Computed values

At the r2SCAN level, rhombohedral ordered Mg0.25Hg0.25Zn0.5S in R3m, rhombohedral shows a lattice parameter a of 3.940 Å, a c lattice constant of 38.99 Å, a crystallographic density Dx of 4.599 g/cm³ and an average nearest-neighbour interatomic distance of 2.384 Å. At the r2SCAN level, alpha-CuInSe2 (at 1 gigapascals) shows a mean atomic volume of 24 Å³ per atom. When CuInSe2 (I-42d) at ambient pressure is measured, the volume is 24.26 Å³/atom (diffraction).